Simulation summary

With DFT-r2SCAN, we obtain for TiSc2CN2 (space group I4/mmm) a density of 4.49 g/cm³, an energy above competing phases of 74 meV/atom, a cohesive energy of 6.69 eV/atom and a states at Fermi level of 0.05 per eV per atom.
Calculations on K2Cu2ThS4 (space group C2/m) with r2SCAN+rVV10 yield a magnetic moment of 0.00 μB per atom.
Calculations on GeTe (space group P213) (no spin) with DFT-r2SCAN yield a volume of 27.6 Å³ per atom. Experimentally, GeTe (Fm-3m) has a volume of 27.27 Å³/atom (diffraction).
With HSE06, on the structure from r2SCAN, we obtain for PaYO4 (space group I41/amd) an electronic permittivity in HSE06 of 4.56.
Calculations on BiInNa (space group P4/nmm) with r2SCAN+rVV10, for the best-conducting or the mean polarisation (remark: above a zero of ε1 at 1.18 eV that is too damped to count) yield an energy of the lowest plasmon for the best-conducting or the mean polarisation of 10.74 eV.
With DFT-r2SCAN, we obtain for the (301) surface plane of rutile CrO2 a work function of 6.68 eV.
With DD-r2SCANH with spin-orbit coupling, we obtain for SnGa2ZnN4 (space group P-42m) a theoretical band gap of 2.09 eV.
With DFT-r2SCAN, we obtain for the (10-11) surface plane of Al9Ni3Dy (space group R32) (no spin) a surface energy of 1.73 J/m².
With AMSET without the carriers' screening of phonons (r2SCAN's bands fitted to HSE06's, with spin-orbit coupling), we obtain for chalcopyrite SnBeAs2 (space group I-42d) (temperature: 600, bands: hse06, carriers: electrons, doping: 19) a mobility of electrons at 600 K by AMSET of 149 cm²/(V s), a share of polar phonons in the pure crystal's scattering of electrons at 600 K of 91 %, a rate at which polar phonons scatter electrons in the pure crystal at 600 K of 30.6 per ps, a mobility with 10¹⁹ electrons per cm³ at 600 K by AMSET of 96 cm²/(V s), a conductivity with 10¹⁹ electrons per cm³ at 600 K by AMSET of 154 S/cm and a Seebeck coefficient with 10¹⁹ electrons per cm³ at 600 K by AMSET of -343 μV/K.
Calculations on Ba3SiO (space group P63/m) with HSEsol yield a magnetic moment of 0.00 μB per atom.
Calculations on PKU-5 (Al4B6O15) with DFT-r2SCAN yield a volume of 9.8 Å³ per atom.
Calculations on K6MgBr8 (space group Fm-3m) with DFT-r2SCAN yield a theoretical least direct gap of 4.91 eV.
Calculations on the (11-20) surface of Mn3CoPd2 (space group P-3m1) with DFT-r2SCAN yield a surface energy of 1.81 J/m².
With DFT-r2SCAN, we obtain for MnSi3P5 (space group P1) an electronic permittivity of 17.85, a lowest optical vibration of 213 cm⁻¹, a highest vibration at Γ, with the longitudinal shift of 505 cm⁻¹, a largest principal refractive index of 4.50 and a mean Born charge of Mn of -8.16 e.
With r2SCAN+rVV10, we obtain for ZnCuLi4Ge2 (space group P-4m2) a magnetic moment of 0.00 μB per atom.
With DFT-r2SCAN, we obtain for GaBe2CuTe4 (space group I-42m) a bulk modulus of 57 GPa.